According to r2SCAN+rVV10, tetragonal Ag$_{2}$BeSnS$_{4}$ (I$\bar{4}$) has a volume of 20.9 Å³/atom.
At the r2SCAN+rVV10 level, tetragonal Cs$_{4}$SeBr$_{2}$ (I4$_{1}$/amd) shows a volume of 47.9 Å³/atom.
At the DFT (r2SCAN) level, tetragonal Li$_{2}$CaSnO$_{4}$ (I$\bar{4}$2m) shows a volume of 11.8 Å³/atom.
According to optB88-vdW, monoclinic MnTiSe$_{4}$ (P2/m) has a volume of 21.6 Å³/atom.
According to DFT (r2SCAN), trigonal W$_{5}$FeB$_{18}$ (P3m1) has a volume of 9.0 Å³/atom.
At the DFT (r2SCAN) level, BaGeO3 (P212121) shows a volume of 17.1 Å³/atom.
At the r2SCAN+rVV10 level, orthorhombic KTb$_{2}$CuS$_{4}$ (Cmcm) shows a volume of 22.5 Å³/atom. In experiments on it, the volume is 22.82 Å³/atom (diffraction).
According to DFT (r2SCAN), Zr3As (P42/n) has a volume of 20.8 Å³/atom.
At the DFT (r2SCAN) level, AgSc7Hf16N16 (Fmmm) shows a volume of 14.1 Å³/atom.
At the DFT (r2SCAN) level, Co3Pd (P63/mmc) shows a volume of 11.9 Å³/atom.
According to hybrid DFT (HSE06), scheelite-type potassium perruthenate has a volume of 17.7 Å³/atom. Measurements on KRuO4 (I41/a) find a volume of 17.03 Å³/atom (diffraction).
According to DFT-PBEsol, orthorhombic Mg$_{3}$In$_{2}$Ge$_{3}$ (Pnma) has a volume of 22.2 Å³/atom.
According to r2SCANh, cubic ordered PbHf$_{0.0625}$Ti$_{0.9375}$O$_{3}$ (Fm$\bar{3}$m) has a volume of 12.2 Å³/atom.
At the DFT (r2SCAN) level, Mn3Co3Ga2 (Pmmm) shows a volume of 12.8 Å³/atom.
According to DFT (r2SCAN), pyrochlore Nd$_{2}$Tc$_{2}$O$_{7}$ has a volume of 13.0 Å³/atom.
At the DFT (r2SCAN) level, Nb3P (I-4) shows a volume of 16.5 Å³/atom.
According to DFT (r2SCAN), tetragonal MgAu$_{2}$ (I4/mmm) has a volume of 17.5 Å³/atom.
At the DFT (r2SCAN) level, orthorhombic Ho$_{8}$Cr$_{7}$MoO$_{32}$ (I222) shows a volume of 13.1 Å³/atom.
At the r2SCAN+rVV10 level, orthorhombic Co(H$_{2}$PO$_{2}$)Cl·H$_{2}$O (Pbca) shows a volume of 11.1 Å³/atom. Experimentally, it has a volume of 11.50 Å³/atom (diffraction).
According to DFT (r2SCAN), monoclinic calcium metasilicate (P2$_{1}$/c) has a volume of 12.3 Å³/atom. When CaSiO3 (P-1) is measured, the volume is 12.56 Å³/atom (diffraction).
According to r2SCANh, triclinic BiCoO(AsO$_{4}$) (P$\bar{1}$) has a volume of 13.2 Å³/atom.
At the r2SCAN+rVV10 level, cubic Ba$_{3}$BiO (Pm$\bar{3}$m) shows a volume of 31.7 Å³/atom.
According to DFT (r2SCAN), rhombohedral CrSnO$_{2}$ (R$\bar{3}$m) has a volume of 13.2 Å³/atom.
At the r2SCAN+U level, FeO (C2/c) shows a volume of 10.3 Å³/atom. Experimentally, FeO (R-3m) has a volume of 10.05 Å³/atom (10 K, diffraction).
At the HSE06+D3 level, HgAu2SnTe2Se2 (C2) shows a volume of 27.6 Å³/atom.
According to hybrid DFT (HSE06), Cu2ZnSiSe2S2 (C2) has a volume of 19.8 Å³/atom.
According to SCAN, Mg2ZnTe3 (Cc) has a volume of 31.7 Å³/atom.
At the DFT (r2SCAN) level, Cd3SbO4(BO3) (Pna21) shows a volume of 13.8 Å³/atom.
According to r2SCAN+rVV10, orthorhombic GeBrF (Pnma) has a volume of 23.5 Å³/atom.
According to r2SCAN+rVV10, monoclinic IrS$_{4}$ (P2$_{1}$/c) has a volume of 18.6 Å³/atom.
According to DFT-PBEsol, rhombohedral Zr$_{6}$ON (R32) has a volume of 17.6 Å³/atom.
At the DFT (r2SCAN) level, orthorhombic Ta$_{3}$SiC (Cmcm) shows a volume of 14.2 Å³/atom.